First-principles data

Hf$_{2}$N$_{2}$O (I4/mmm, #139) by PBEsol (remark: without LO-TO splitting) -> highest zone-center phonon 811 cm⁻¹
In$_{2}$Al$_{5}$As$_{4}$Bi$_{3}$ (R3m, #160) by PET-OMat-S (machine-learned potential) (remark: without LO-TO splitting) -> highest zone-center phonon 343 cm⁻¹
ordered In$_{0.5}$Ga$_{0.5}$Se (P3m1, #156), strained +4.5% in shear between [11$\bar{2}$0] and [0001] by HSE06+D3 (remark: without LO-TO splitting) -> highest zone-center phonon 272 cm⁻¹
WNi3Cu2 (P4/mmm) by PBEsol (remark: without LO-TO splitting) -> highest zone-center phonon 282 cm⁻¹
LiHSe (Cc), +1.6% uniaxial strain along [001] by PET-OMat-S (machine-learned potential) (remark: without LO-TO splitting) -> highest zone-center phonon 2294 cm⁻¹
RbBaCO$_{3}$F (P$\bar{6}$m2, #187) by SevenNet-0+D3(BJ) (machine-learned potential) (remark: without LO-TO splitting) -> highest zone-center phonon 1382 cm⁻¹
La$_{5}$YAu$_{4}$Ag$_{2}$ (I4mm, #107) by r2SCAN (remark: without LO-TO splitting) -> highest zone-center phonon 128 cm⁻¹
Cd$_{2}$Zr$_{3}$O$_{8}$ (C2/m, #12), uniaxial strain ∥ [001]: -2.4%, transverse dimensions constant by PBEsol (remark: without LO-TO splitting) -> highest zone-center phonon 667 cm⁻¹
ordered Hg$_{0.5}$Mg$_{0.5}$Se (Pmc2$_{1}$, #26), (001)-plane biaxial strain: +1.2% by PET-OMAD-S+D3(BJ) (machine-learned potential) (remark: without LO-TO splitting) -> highest zone-center phonon 289 cm⁻¹
GaAl$_{2}$N$_{3}$ (Imm2, #44), at 5 gigapascals by r2SCAN (remark: without LO-TO splitting) -> highest zone-center phonon 753 cm⁻¹
Ti$_{3}$Zn$_{2}$Ga (P4/mmm, #123), (001)-plane biaxial strain: +1.5% by PET-OMat-S (machine-learned potential) (remark: without LO-TO splitting) -> highest zone-center phonon 248 cm⁻¹
Ru$_{3}$Sb$_{2}$ (P$\bar{3}$m1, #164) by r2SCAN (remark: without LO-TO splitting) -> highest zone-center phonon 246 cm⁻¹
TaRuNiCu (Pmmm), -1.6% biaxial strain in the (001) plane by HISS (remark: without LO-TO splitting) -> highest zone-center phonon 272 cm⁻¹
TaPd$_{2}$Zn (P4/mmm, #123) by MACE-MPA-0 (machine-learned potential) (remark: without LO-TO splitting) -> highest zone-center phonon 180 cm⁻¹
rock-salt tantalum monocarbide by PET-MAD-S 1.6 (machine-learned potential) (remark: without LO-TO splitting) -> highest zone-center phonon 516 cm⁻¹
ordered Ga$_{0.6}$Al$_{0.4}$P$_{0.4}$Sb$_{0.6}$ (R3m, #160), strained +6.75% in shear between [11$\bar{2}$0] and [1$\bar{1}$00] by PBEsol (remark: without LO-TO splitting) -> highest zone-center phonon 409 cm⁻¹
Ba$_{2}$VO$_{4}$ (I4/mmm, #139), (100)-plane biaxial strain: +1% by HSE06 (remark: without LO-TO splitting) -> highest zone-center phonon 580 cm⁻¹
CaZnGe (P63/mmc) by HSE06 (remark: without LO-TO splitting) -> highest zone-center phonon 235 cm⁻¹
NiAg$_{8}$ (I4/mmm, #139) by r2SCAN (remark: without LO-TO splitting) -> highest zone-center phonon 166 cm⁻¹
Ba1 Ni1 O2 (Cmcm), +3.6% [001]/[010] shear strain by r2SCAN (remark: without LO-TO splitting) -> highest zone-center phonon 604 cm⁻¹
SnGe$_{7}$Si$_{4}$ (P1, #1), (001) plane strained biaxially by +1.6%, remaining dimensions unchanged by MACE-MPA-0 (machine-learned potential) (remark: without LO-TO splitting) -> highest zone-center phonon 376 cm⁻¹
Pb2As2STe4 (R3m) by r2SCAN+rVV10 (remark: without LO-TO splitting) -> highest zone-center phonon 229 cm⁻¹
C$_{2}$HgN$_{2}$S$_{2}$ (C2/m, #12), at 1 gigapascals by PET-OMAD-S+D3(BJ) (machine-learned potential) (remark: without LO-TO splitting) -> highest zone-center phonon 2092 cm⁻¹; vs measured: C2HgN2S2 (C2/m) at ambient pressure: highest zone-centre phonon = 2112 cm⁻¹ (Raman spectroscopy)
CaMgAl (P4/nmm, #129), at 2 gigapascals by HSE06 (remark: without LO-TO splitting) -> highest zone-center phonon 277 cm⁻¹
antimony(III) fluoride (Ama2, #40) by HSE06+D3 (remark: without LO-TO splitting) -> highest zone-center phonon 588 cm⁻¹
GeSi3O8 (P2/m) by r2SCAN (remark: without LO-TO splitting) -> highest zone-center phonon 972 cm⁻¹
2H-SnS2 (P-3m1), +0.75% shear strain between [1-100] and [0001] by rev-vdW-DF2 (remark: without LO-TO splitting) -> highest zone-center phonon 328 cm⁻¹; vs measured: unstrained SnS2 (P-3m1): highest zone-centre phonon = 339 cm⁻¹ (single crystal, room-temperature far-infrared reflectivity)
Zr$_{4}$RhCu (Cmmm, #65), keeping the Ti$_{4}$RhCu lattice by HSE06 (remark: without LO-TO splitting) -> highest zone-center phonon 323 cm⁻¹
CsCl-type MnPd, strained +1.8% in shear between [110] and [001] by r2SCAN (remark: not the ground state; without LO-TO splitting) -> highest zone-center phonon 212 cm⁻¹
V2Cr3 (I4/mmm), +0.5% biaxial strain in the (110) plane by PBEsol (remark: without LO-TO splitting) -> highest zone-center phonon 334 cm⁻¹
CsInSe$_{2}$ (I$\bar{4}$m2, #119) by MACE-MPA-0 (machine-learned potential) (remark: without LO-TO splitting) -> highest zone-center phonon 187 cm⁻¹
Hf$_{4}$CN (Cmmm, #65) by PBEsol (remark: without LO-TO splitting) -> highest zone-center phonon 637 cm⁻¹